DFT results

Formula	Symmetry	Case	Method	Remark	Result	expt.
tantalum molybdenum silicide (Ta2MoSi6)	No. 21	(0 0 1) surface plane, t_film = 6.5 Å	PBEsol	-	density of states within about 0.2 eV of the Fermi level 0.829 states/eV per atom	-
CdSiO3(1 0 0) surface	No. 12	t_film = 6.7 Å	SevenNet-l3i5+D3(BJ) (machine-learned potential)	-	surface energy 0.3 J/m²	-
L12 Fe3Pd	Pm-3m	(111) surface, 8.6 Å film	revPBE	-	net moment 2.2 μB per atom	-
CsNaH2O2	No. 6	-	PBE	-	volume 19 Å³ per atom	-
orthorhombic GeSe	-	free-standing 2D crystal, 4-layer stack	rev-vdW-DF2	-	electron affinity 3.9 eV	GeSe (Pnma): electron affinity = 4.27 eV (ionisation energy less the band gap)
CuAuSn	I4/mmm	(001) surface, 6.5 Å film	LDA	-	work function 4.7 eV	-
indium gallium aluminum phosphide (InGa2Al2P5)	No. 160	-	PBEsol	-	lowest optical phonon at the zone centre (negative if imaginary) 46.66 cm⁻¹	-
β-AgAlO2(0 1 0) surface	-	t_film = 10.3 Å	PBEsol	-	electron affinity 5.2 eV	-
SbVSe4	No. 10	free-standing 2D crystal, 1 layer thick	LDA	doubtful	work function 5.4 eV	-
GdY2N3	P-3m1	-	SevenNet-l3i5+D3(BJ) (machine-learned potential)	-	lowest optical phonon at the zone centre (negative if imaginary) 98.15 cm⁻¹	-
Ga4P2AsSb	No. 82	-	HSE06@PBE	-	calculated widest gap near the Fermi level 1.436 eV; calculated gap between filled and empty levels 1.436 eV	-
indium gallium aluminum arsenide (InGaAlAs3)	No. 156	-	PBE+D4	-	volume 25 Å³ per atom	-